First-principles data

| formula | space group | theory | result | measured |
|---|---|---|---|---|
| type-IX clathrate Ba₆Ge₂₅ | - | HSEsol | a-axis length 14.468 Å | a = 14.563 Å (298 K, XRD) |
| ZrSiS | #129 | HSE06 | a-axis length 3.544 Å; lattice parameter c 8.037 Å | a = 3.544, c = 8.055 Å (tetragonal layered, powder XRD) |